First-principles data

formula, symmetry, case, functional, remark, result, measured
ordered Ni2Ge0.25Si0.75, "Pm, monoclinic", "ε_[001] = -3.6%, uniaxial", PBE, -, V/N 11.2 A^3/atom, -
ordered Ge0.4Si0.6, "R-3m, rhombohedral", -, r2SCAN, -, V/N 21.1 A^3/atom, -
Ga5As2Sb3, R3m, -, r²SCAN+D3(BJ), -, V/N 26.0 A^3/atom, -
TiBiFe2O6, "R3, rhombohedral", under 6 GPa pressure, PBE, -, unit-cell parameter a 5.288 angstrom; lattice constant c 14.04 angstrom; ρ_calc 6.807 g cm⁻³; mean nearest-neighbour distance 1.986 angstrom; shortest bond length from Fe to its first coordination sphere 1.958 angstrom; d_max from Fe to its first coordination shell 2.163 angstrom, -
Au6CdZrSe6, "R3, rhombohedral", -, PBEsol, -, unit-cell parameter a 7.712 angstrom; lattice constant c 19.76 angstrom; ρ_calc 9.098 g cm⁻³; mean nearest-neighbour distance 2.515 angstrom; shortest bond length from Zr to its first coordination sphere 2.616 angstrom; d_max from Zr to its first coordination shell 3.019 angstrom, -
InAlN2, P3m1, -, PET-MAD-S 1.6 (machine-learned potential), -, V/N 12.9 A^3/atom, -
FeCoNi, "P2/m, monoclinic", "ε_[001] = -1.6%, uniaxial", PBE, -, magnetic moment 1.63 μ_B/atom, "unstrained Fe0.3333Co0.3333Ni0.3333 (alloy, Fm-3m): saturation moment per atom 1.7 μB (5 K, SQUID magnetometry)"
rutile vanadium dioxide, -, -0.5% (001) biaxial strain, r2SCAN, doubtful, calculated VBM–CBM gap 0.00 eV, unstrained VO2 (monoclinic): band gap 0.7 eV (semiconducting phase below 68 C)
Cu6GaSn, Pmm2, -, PET-OMAD-S (machine-learned potential), -, polycrystalline shear modulus in the Voigt-Reuss-Hill approximation 45.85 GPa; aggregate Young's modulus Y (VRH) 122.4 GPa; ν_VRH 0.335; v_L (polycrystal) 4.492 km s⁻¹; transverse acoustic velocity v_T in polycrystalline form 2.237 km s⁻¹; Debye temperature Θ_D from the average sound velocity 318.6 K, -
ordered In0.4Al0.6As, "C2, monoclinic", -, PBE, -, CBM effective mass 0.06 mₑ, -
ordered Na1.5Li1.5Sb, "P3m1, trigonal", -, PBE, without LO-TO splitting, highest phonon wavenumber at q = 0 (without LO–TO splitting) 307 cm⁻¹, -
AgSbCl4, "P3m1, trigonal", -, LDA, -, lowest Γ-point phonon frequency excluding acoustic modes (imaginary reported as negative) 29.43 cm⁻¹, -
ReMoS4, -, "ultrathin sheet, +1.6% in-plane uniaxial strain perpendicular to the shortest lattice vector", PBEsol, -, workfunction 4.57 eV, -
Hf3Co2Si3, "Cmcm, orthorhombic", -, PBE, -, ΔE_f -0.84 eV per atom, -
cubic K2SiF6, Fm-3m, -, r2SCAN, -, V/N 14.4 A^3/atom, volume 14.99 Å³/atom (diffraction)
ZrTiS2Se2, "P3m1, trigonal", -1% (0001) biaxial strain, PBE+D3(BJ), without LO-TO splitting, highest phonon wavenumber at q = 0 (without LO–TO splitting) 351 cm⁻¹, -
SrBiFeMnO6, R3, "-4.5% uniaxial strain along [0001], other dimensions held", PBE, -, mean nearest-neighbour distance 2.032 angstrom; shortest bond length from Mn to its first coordination sphere 1.909 angstrom; d_max from Mn to its first coordination shell 1.936 angstrom, -
ScSbSeTe2, -, ultrathin sheet, LDA, -, ionization potential (IP) 5.39 eV, -
Ruddlesden-Popper Sr2ZrO4, I4/mmm, -, PBEsol, -, calculated VBM–CBM gap 3.18 eV, -
HfMoO5, "C2/m, monoclinic", "ordered, space group Cm, 86% unlike pairs", LDA, -, hole effective mass (harmonic mean over directions) 1.987 mₑ, -
Er4Mn3Sn8, "Pmm2, orthorhombic", -, PBE, -, unit-cell parameter a 4.349 angstrom; cell parameter along the b axis 4.352 angstrom; lattice constant c 19.18 angstrom, -
AlB2-type molybdenum diboride, -, "+1.5% shear, axes [0001] and [11-20]", MACE-MPA-0 (machine-learned potential), -, strain energy per atom 0.661 meV per atom; shear stress component 1.627 GPa, -
InBN2, "Cm, monoclinic", -, PBEsol, -, calculated lowest direct bandgap 0.770 eV, -
FeZn2F6, "P4_2/mnm, tetragonal", -, r2SCAN, -, max. atomic spin moment m_s 3.710 μB, -